| compound | space group | case | measured | theory | remark | result |
|---|---|---|---|---|---|---|
| B1 YN(110) | - | 8.6 Å film | - | PBE | doubtful: it includes the strain energy of another functional's geometry | surface energy per unit area 2.29 J/m2 |
| Cu2 Ge1 Se3 | Cc, #9 | - | formation enthalpy = -170 kJ/mol (at 298 K, by electromotive force measurements) | PET-MAD-S 1.6 (machine-learned potential) | - | ΔEf -0.29 eV/atom |